At the MACE-MPA-0 (machine-learned potential) level, VH (Fm-3m) (on the lattice of NiH) shows a longitudinal speed of sound in a polycrystal of 8.420 km/s, a transverse speed of sound in a polycrystal of 3.448 km/s and an elastic Debye temperature of 623.7 K.
At the MACE-MPA-0 (machine-learned potential) level, VIr2NbO8 (Imm2) (remark: doubtful: it relaxed to a cell whose proportions differ from the given one's by over 8%) shows a volume of 11 Å³ per atom.
According to MACE-MPA-0+D3(BJ) (machine-learned potential), tetragonal LiYO2 has an elastic constant C11 of 33.14 GPa, an elastic constant C12 of 339.7 GPa, an elastic constant C13 of 57.43 GPa, an elastic constant C33 of 60.81 GPa and an elastic constant C44 of 64.06 GPa.
At the PBE level, AgGaOSe (R3m) (remark: doubtful) shows a mean Fermi velocity of 4.431 10⁵ m/s.
At the PBE+D3(BJ) level, HfSSe (P3m1) (-3.6% biaxial strain in the (0001) plane, other dimensions held) shows an energy relative to the unstrained cell of 33.52 meV/atom and a mean in-plane stress, positive in tension of -6.409 GPa.
According to PBEsol, NiO (Cmc21) has a net magnetic moment of 0.0 μB per atom.
According to PET-OMAD-S+D3(BJ) (machine-learned potential), Li2TiMoO6 (R3) (-1.5% biaxial strain in the (11-20) plane) has a volume of 9 Å³ per atom.
According to PBEsol, Ni6As2P (P-6) (+2.25% biaxial strain in the (0001) plane) has a lattice constant a of 6.080 Å, a lattice constant c of 3.331 Å, a density of 8.302 g/cm³, a mean distance to the nearest neighbour of 2.286 Å, a shortest distance from Ni to its first shell of neighbours of 2.224 Å and a longest distance from Ni to its first shell of neighbours of 2.885 Å.
According to PBE+D3(BJ), Sn4Se5S3 (Cm) (+1.5% uniaxial strain along [001]) (remark: doubtful) has a static dielectric constant of 18.
At the SevenNet-l3i5 (machine-learned potential) level, BaHf3O6 (R32) (remark: doubtful: it relaxed to a cell whose proportions differ from the given one's by over 8%; without LO-TO splitting) shows a highest zone-center phonon frequency of 621 cm⁻¹.
According to PBE, a 2D sheet of In6TeS2Se3 (+1.2% biaxial strain in its plane) has a computed smallest direct gap of 1.358 eV.
According to PET-OMAD-S (machine-learned potential), LiNbS3 (R3c) (+1.5% biaxial strain in the (0001) plane) has a volume of 19 Å³ per atom.
According to r2SCAN, Y2Ga3AlN6 (Cm) has a density of 5.250 g/cm³, a mean distance to the nearest neighbour of 1.977 Å, a lattice constant a of 11.24 Å, a lattice constant b of 3.339 Å, a lattice constant c of 9.221 Å and a β of the conventional cell of 114.5 °.
According to PBEsol, In5GaN6 (P31m) has an elastic constant C44 of 53.05 GPa, a Poisson's ratio (Hill average) of 0.316, a Vickers hardness (empirical estimate) of 9.045 GPa, a longitudinal speed of sound in a polycrystal of 5.702 km/s, a transverse speed of sound in a polycrystal of 2.958 km/s and an elastic Debye temperature of 402.2 K.
At the PBEsol level, rock salt BaTe (Fm-3m) (-4.5% uniaxial strain along [111]) shows a volume of 42 Å³ per atom. As measured, unstrained BaTe (Fm-3m) has a volume of 42.62 Å³/atom (diffraction).
According to PET-OMAD-S+D3(BJ) (machine-learned potential), In3GaSe3S (P3m1) (-0.8% biaxial strain in the (0001) plane) (remark: without LO-TO splitting) has a highest zone-center phonon frequency of 290 cm⁻¹.
According to r2SCAN, RuB2-type OsB2 (at 8 GPa) has a longest distance from B to its first shell of neighbours of 1.888 Å and a change in volume of -2.322 %.
At the PBE0@PBE level, Ga2PBr (R3m) shows a computed smallest direct gap of 2.640 eV.
According to PBEsol, SrCa2CO (P3m1) has a volume of 25 Å³ per atom.
According to r2SCAN, CsCl-type LaAg (remark: without LO-TO splitting) has a highest zone-center phonon frequency of 96 cm⁻¹.
According to PBE, TiTaAl2 (P3m1) (+2.4% biaxial strain in the (0001) plane) has a lattice constant a of 3.011 Å, a lattice constant c of 27.15 Å, a density of 6.609 g/cm³, a mean distance to the nearest neighbour of 2.837 Å, a shortest distance from Al to its first shell of neighbours of 2.806 Å and a longest distance from Al to its first shell of neighbours of 3.011 Å.
According to CHGNet 0.3.0 (machine-learned potential), rock salt SnTe (Fm-3m) has a volume of 33 Å³ per atom. In experiments on SnTe (Fm-3m), the volume is 31.11 Å³/atom (diffraction).
At the PBE level, Fe2CoNi (R3m) shows a formation energy of 0.1 eV per atom.
At the LDA level, LaGe2TaO6 (P4/mmm) (remark: doubtful: it includes the strain energy of another functional's geometry) shows a formation energy of -1.8 eV per atom.
At the LDA level, CuP2 (P21/c) (+2.4% uniaxial strain along [010], other dimensions held) shows a computed smallest direct gap of 0.786 eV.
According to PBEsol, Ni2GaSb (Pmn21) (+1.2% uniaxial strain along [001]) has a density of states within about 0.2 eV of the Fermi level of 0.322 states/eV per atom, an energy relative to the unstrained cell of 0.422 meV/atom and a uniaxial stress, positive in tension of 0.943 GPa.
At the PBE+D3(BJ) level, TaNb3S8 (R3m) (remark: doubtful) shows a density of states within about 0.4 eV of the Fermi level of 0.648 states/eV per atom.
According to HSE06@PBE, chalcopyrite ZnGeP2 (I-42d) has a computed smallest direct gap of 2.046 eV. Experiment gives it a smallest direct gap of 2.37 eV (chalcopyrite, 298 K).
At the PBEsol level, HfWTi2O8 (Pmm2) shows a bulk modulus of 111 GPa.
At the PBE+D3 level, Zn2Ga2Se5 (P-3m1) shows a density of states within about 0.2 eV of the Fermi level of 0.256 states/eV per atom.
According to rev-vdW-DF2, MnI2 (C2/m) has a hole mass (harmonic mean over directions) of 0.663 m_e and a largest spin moment on one atom of 4.295 μB. In experiments on MnI2 (trigonal, P-3m1), the ordered moment is 4.6 μB (for Mn, 1.3 K).
According to PBE, HgSiN2 (P3m1) (+2.4% biaxial strain in the (11-20) plane) has a lattice constant a of 3.176 Å, a lattice constant c of 6.102 Å, a density of 8.174 g/cm³, a mean distance to the nearest neighbour of 1.868 Å, a shortest distance from Si to its first shell of neighbours of 1.652 Å and a longest distance from Si to its first shell of neighbours of 1.652 Å.